{"formula": "cubic Cs2LiLaF6", "sg": "Fm-3m", "xc": "PBE0@PBE", "calculated lowest direct bandgap [eV]": 10.28}
{"formula": "monoclinic Pb4ICl7", "sg": "Pm", "xc": "LDA", "calculated lowest direct bandgap [eV]": 2.963}
{"formula": "diamond-cubic Ge", "sg": "Fd-3m", "xc": "revTPSS", "calculated lowest direct bandgap [eV]": 0.607}
{"formula": "InGaSe2", "case": "2D sheet", "xc": "HSE06+D3(BJ)", "calculated lowest direct bandgap [eV]": 2.314}
{"formula": "monoclinic InGaS3", "sg": "Cm", "case": "+1.5% biaxial (010) strain at constant perpendicular cell length", "xc": "HSE06@PBE", "calculated lowest direct bandgap [eV]": 1.929, "measured": "unstrained InGaS3 (P61): band gap = 2.73 eV (imaging spectroscopic ellipsometry)"}
{"formula": "AuInCl4", "sg": "C2/m", "case": "on the lattice of AgInCl4", "xc": "PBE+D3", "calculated lowest direct bandgap [eV]": 0.817}
{"formula": "orthorhombic CdHgZnTe3", "sg": "Imm2", "xc": "HSE06@PBE", "remark": "doubtful: differences from other cells or methods may come from unequal k-meshes, smearings or other settings", "calculated lowest direct bandgap [eV]": 1.064}
{"formula": "tetragonal ZnCdTe2", "sg": "P-4m2", "xc": "PBE+D3", "calculated lowest direct bandgap [eV]": 0.889}